| formula | space group | system | method | result | experimental value |
|---|---|---|---|---|---|
| In2GaAlO4 | #82 | - | DFT (PBEsol) | computed band gap 1.59 eV | - |
| C5H3I2N | #42 | - | HSE06+D3 | lattice constant a 6.998 Å; lattice constant b 17.27 Å; lattice constant c 6.224 Å; density 2.921 g/cm³; mean distance to the nearest neighbour 1.332 Å; shortest distance from I to its first shell of neighbours 2.098 Å | a = 6.804, b = 17.011, c = 6.196 Å (148 K, diffraction, on the paper's own axes) |
| As5P3 | #1 | P1 order with 42% unlike pairs | RPA@r2SCAN | formation energy 0.02 eV/atom | - |
| Mg3La3NiPd2 | P-62m | - | TASK | density of states within about 0.2 eV of the Fermi level 0.694 states/eV per atom | - |
| Sr2IrPt3Al4 | #115 | - | r2SCAN meta-GGA | density of states within about 0.2 eV of the Fermi level 0.390 states/eV per atom; shear modulus (Hill average) 43.00 GPa; Young's modulus (Hill average) 114.2 GPa; elastic constant C11 164.1 GPa; elastic constant C12 82.95 GPa; elastic constant C13 88.41 GPa | - |
| HoSH | #187 | - | SevenNet-l3i5 (machine-learned potential) | formation energy -1.54 eV/atom | - |
| NbMo7 | #123 | - | DFT-LDA | density of states within about 0.2 eV of the Fermi level 0.556 states/eV per atom | - |
| BaMg2As2O8 | R-3 | - | HSE06 hybrid DFT | formation energy -2.26 eV/atom | - |